Computed values

compound	symmetry	system	expt.	functional	result
WS3	P6/mmm	at 2 GPa	-	DFT (PBEsol)	lattice parameter along the a axis 8.947 Å; c 4.604 Å; density ρ 4.370 g/cm^3; average nearest-neighbor distance ⟨dNN⟩ 2.308 Å; shortest bond length from S to its first coordination sphere 2.302 Å; largest S–ligand distance in the first coordination shell 2.314 Å
TaWS4	P-6m2	-	-	PBE+D3(BJ)	lattice parameter along the a axis 3.228 Å; c 12.02 Å; density ρ 7.546 g/cm^3; average nearest-neighbor distance ⟨dNN⟩ 2.437 Å; shortest bond length from W to its first coordination sphere 2.422 Å; largest W–ligand distance in the first coordination shell 2.422 Å
ordered Ta0.5Nb0.5Al3	C2/m	-	-	DFT (PBEsol)	lattice parameter along the a axis 9.350 Å; unit-cell parameter b 3.825 Å; c 7.651 Å; density ρ 5.795 g/cm^3; average nearest-neighbor distance ⟨dNN⟩ 2.703 Å; cell angle beta (conventional cell) 114.2 degrees
calcite-type AlBO3	R-3c	-	a = 4.464, c = 13.745 Å (diffraction)	DFT (PBEsol)	lattice parameter along the a axis 4.485 Å; c 13.77 Å; density ρ 3.565 g/cm^3; average nearest-neighbor distance ⟨dNN⟩ 1.492 Å